- Y4Sb3Te (Pmmm): r²SCAN+rVV10 bulk modulus 67 GPa
- alpha-divanadium carbide: r2SCAN bulk modulus 260 GPa
- ZnSc2S4 (Fd-3m): r2SCAN bulk modulus 82 GPa
- Li2TlBiBr6 (R-3): r²SCAN+rVV10 bulk modulus 16 GPa
- tantalum disulfide (TaS2) (R-3m): r²SCAN+rVV10 bulk modulus 49 GPa
- copper(I) sulfide (Cu2S) (Pnma): r2SCAN bulk modulus 67 GPa
- Pd5ZnAl6 (P2/m): r2SCAN bulk modulus 157 GPa
- Ca2WMoO6 (C2/m): r²SCAN+U bulk modulus 175 GPa
- Zr3CoCu2 (Cmmm): r2SCAN bulk modulus 125 GPa
- Sr5Sn2Bi (I4/mcm): r2SCAN bulk modulus 30 GPa
- C8H6ClF3N2O4 (P-1): r²SCAN+rVV10 bulk modulus 14 GPa
- ScAgSb2 (P4/nmm): r2SCAN bulk modulus 72 GPa
- BaGdCuTe3 (Cmcm): r²SCAN+rVV10 bulk modulus 41 GPa
- Ba2Ag4Ga3Ge (P-4m2): r2SCAN bulk modulus 56 GPa
- BaMn6O12 (C2/m): r²SCAN+U bulk modulus 142 GPa
- Zr2Co3Ga (P63/mmc): r2SCAN bulk modulus 144 GPa
- La3YS6 (R-3): r²SCAN+rVV10 bulk modulus 64 GPa
- Ni2Ga2Ge (P-3m1): r2SCAN bulk modulus 132 GPa
- delta-strontium metasilicate: r2SCAN bulk modulus 74 GPa; vs measured: SrSiO3 (Pm-3m): bulk modulus 211 GPa (diamond-anvil cell P-V data)
- Sr5In2As6 (Pbam): r²SCAN+rVV10 bulk modulus 48 GPa
- Sr8Co3N8 (C2/m): r2SCAN bulk modulus 61 GPa
- BaPdSn2Ge (I4mm): r2SCAN bulk modulus 66 GPa
- Mg3Pd4Sn (I4/mmm): r2SCAN bulk modulus 113 GPa
- Ag2HgGeTe3Se (Cm): r²SCAN+rVV10 bulk modulus 38 GPa
- Sr2Ni4ZnAs3 (P-4m2): r2SCAN bulk modulus 100 GPa
- CsNaFe2I8 (P-3): r²SCAN+U+rVV10 bulk modulus 12 GPa
- Sc3Pt4Al7 (C2/m): r2SCAN bulk modulus 131 GPa
- Sc3RuPd2Ge3 (Amm2): r2SCAN bulk modulus 140 GPa
- BaMoOF4 (Pbcm): r²SCAN+U bulk modulus 50 GPa
- Mg2Ag (Fd-3m): r2SCAN bulk modulus 58 GPa
- V5Mo4Ru (P4/mmm): r2SCAN bulk modulus 246 GPa
- HfTi4Ru (C2/m): r2SCAN bulk modulus 139 GPa